DFT results

Crystal; Symmetry; Case; Functional; Computed band gap [eV]; measured
Ti2CN4; P-3m1; -; PBE0; 2.6; -
barium disulfide; I4/mcm; on the lattice of SrS2; HSE12; 2.6; BaS2 (C2/c): band gap 2.72 eV (nanostructure, diffuse reflectance)
Nb2MoPt; P4/mmm; on the lattice of Nb2MoCu; M06-SX; 0.0; -
Sc3S4; C2/m; -; optB88-vdW; 0.0; -